When nitrogen replacing oxygen (site 3 of 6) in WHfO₅ in Pmm2 (doped with 5% nitrogen) is calculated with DFT-PBEsol, the a-axis length is 3.848 angstrom, the unit-cell edge length b is 13.13 angstrom, the unit-cell edge length c is 3.925 angstrom, the average nearest-neighbor distance at the doped site is 1.743 angstrom and the change in average atomic volume is 1.025 %.
In the lab, NiZr2P (P21/m) shows a = 5.264, b = 3.676, c = 7.293 Å (experimental cell quoted from ICSD 84826, on the paper's own axes). We ran DFT-PBE on NiZr₂P in P2₁/m and found that its a-axis length is 5.263 angstrom, its unit-cell edge length b is 3.647 angstrom, its unit-cell edge length c is 7.477 angstrom, its crystal density is 6.718 g/cc, its average nearest-neighbor distance ⟨d_NN⟩ is 2.504 angstrom and its conventional unit cell angle β is 110.4 °.
When tellurium replacing arsenic (site 3 of 3) in ordered In₀.₆Ga₀.₄P₀.₄As₀.₆ in R3m (doped with 11.1% tellurium) is calculated with DFT-PBEsol, the a-axis length is 4.160 angstrom, the unit-cell edge length c is 51.19 angstrom, the average distance from the dopant site to its 4 nearest neighbors is 2.799 angstrom and the change in average atomic volume is 2.485 %.
We ran DFT-PBEsol on ordered In₀.₈Al₀.₂As in R3m and found that its a-axis length is 4.249 angstrom, its unit-cell edge length c is 52.04 angstrom, its crystal density is 5.270 g/cc, its average nearest-neighbor distance ⟨d_NN⟩ is 2.579 angstrom and its separation of the closest pair of atoms is 2.455 angstrom.
We ran DFT-PBEsol on NiBe₄Si in F4̄3m and found that its a-axis length is 5.934 angstrom.
Measurements on NiBi (P63/mmc) find a = 4.07, c = 5.36 Å (NiAs type, composition may deviate from nominal). We ran DFT-PBEsol on NiAs-type NiBi in P63/mmc and found that its a-axis length is 4.109 angstrom and its unit-cell edge length c is 5.163 angstrom.
We ran DFT-PBE on chromium replacing vanadium in divanadium hydride in C2/m (1 out of 24) and found that its a-axis length is 4.414 angstrom, its unit-cell edge length b is 2.962 angstrom, its unit-cell edge length c is 4.439 angstrom, its average nearest-neighbor distance at the doped site is 1.756 angstrom and its change in average atomic volume is -0.369 %.
We ran DFT-PBEsol on O substituting for N (site 5 of 8) in GeSi2N4 in Pm (1 in 16) and found that its a-axis length is 7.812 angstrom, its unit-cell edge length b is 2.961 angstrom, its unit-cell edge length c is 7.835 angstrom, its average distance from the dopant site to its 3 nearest neighbors is 1.881 angstrom and its change in average atomic volume is 1.229 %.
We ran DFT-PBEsol on ordered Sn₀.₁₂₅Si₀.₃₇₅Ge₀.₅ in Pmm2 and found that its a-axis length is 4.016 angstrom, its unit-cell edge length b is 8.042 angstrom and its unit-cell edge length c is 5.694 angstrom.
When P substituting for S in PtS in P42/mmc (6.25% P) is calculated with DFT-r2SCAN, the a-axis length is 3.488 angstrom, the unit-cell edge length c is 6.147 angstrom, the average distance from the dopant site to its 4 nearest neighbors is 2.295 angstrom and the change in average atomic volume is 0.107 %.
When ordered In₀.₅Al₀.₅P₀.₅As₀.₅ in P3m1 is calculated with DFT-PBE, the a-axis length is 4.115 angstrom, the unit-cell edge length c is 13.56 angstrom, the crystal density is 4.136 g/cc, the average nearest-neighbor distance ⟨d_NN⟩ is 2.479 angstrom and the separation of the closest pair of atoms is 2.387 angstrom.
We ran DFT-PBEsol on tungsten replacing tantalum in TaTiSi₄ in C2 (1 out of 5) and found that its a-axis length is 3.520 angstrom, its unit-cell edge length b is 13.58 angstrom, its unit-cell edge length c is 3.564 angstrom, its average distance from the dopant site to its 10 nearest neighbors is 2.679 angstrom and its change in average atomic volume is -0.504 %.
When AlTa in R3̄m is calculated with DFT-PBE, the a-axis length is 2.922 angstrom, the unit-cell edge length c is 14.07 angstrom, the crystal density is 9.955 g/cc, the average nearest-neighbor distance ⟨d_NN⟩ is 2.889 angstrom and the separation of the closest pair of atoms is 2.889 angstrom.
When Al3PAs2 in P3m1 is calculated with DFT (LDA), the a-axis length is 3.943 angstrom and the unit-cell edge length c is 19.32 angstrom.
We ran DFT (LDA) on Ba2HfSi2O8 in P4bm and found that its a-axis length is 8.687 angstrom, its unit-cell edge length c is 5.025 angstrom, its crystal density is 5.581 g/cc, its average nearest-neighbor distance ⟨d_NN⟩ is 1.819 angstrom and its avg. distance from Hf to its 5 NNs is 2.006 angstrom.
We ran DFT (LDA) on BiTlSeTe in R3m and found that its a-axis length is 4.341 angstrom and its unit-cell edge length c is 22.22 angstrom.
Measurements on GeTe (R3m) find a = 4.17, c = 10.71 Å (rhombohedral). When rhombohedral germanium(II) telluride is calculated with DFT-PBE, the a-axis length is 4.218 angstrom and the unit-cell edge length c is 10.87 angstrom.
We ran PBE+D3(BJ) on Ta substituting for Nb in NbS2 in P63/mmc (1 in 8) and found that its a-axis length is 3.303 angstrom, its unit-cell edge length c is 11.52 angstrom, its average distance from the dopant site to its 6 nearest neighbors is 2.461 angstrom and its change in average atomic volume is 0.270 %.
In the lab, TiO2 (P21/c) shows a density of 4.72 g/cm³ (akaogiite). We ran DFT-r2SCAN on baddeleyite-type titanium(IV) oxide in P2₁/c and found that its a-axis length is 4.810 angstrom, its unit-cell edge length b is 4.876 angstrom, its unit-cell edge length c is 5.038 angstrom, its crystal density is 4.557 g/cc, its average nearest-neighbor distance ⟨d_NN⟩ is 1.919 angstrom and its conventional unit cell angle β is 99.84 °.
We ran PBE+D3(BJ) on Bi₂SSeTe in R3m and found that its a-axis length is 4.168 angstrom, its unit-cell edge length c is 28.58 angstrom, its crystal density is 7.605 g/cc, its average nearest-neighbor distance ⟨d_NN⟩ is 2.946 angstrom and its mean layer spacing is 9.527 angstrom.
When Ge4S2SeTe in Cm is calculated with DFT-PBEsol, the a-axis length is 13.41 angstrom, the unit-cell edge length b is 3.911 angstrom, the unit-cell edge length c is 6.708 angstrom, the crystal density is 5.358 g/cc, the average nearest-neighbor distance ⟨d_NN⟩ is 2.577 angstrom and the conventional unit cell angle β is 98.56 °.
When vanadium replacing tin in stannite-type copper zinc tin selenide (1 out of 4) is calculated with DFT-PBE, the a-axis length is 5.739 angstrom, the unit-cell edge length c is 11.42 angstrom, the average distance from the dopant site to its 4 nearest neighbors is 2.404 angstrom and the change in average atomic volume is -2.097 %.
When a two-dimensional crystal of Sn₂MoS₆ in R3̄ (thickness 1 layer) is calculated with rev-vdW-DF2, the a-axis length is 6.362 angstrom.
When TaWS4 in P-6m2 is calculated with PBE+D3(BJ), the a-axis length is 3.228 angstrom and the unit-cell edge length c is 12.02 angstrom.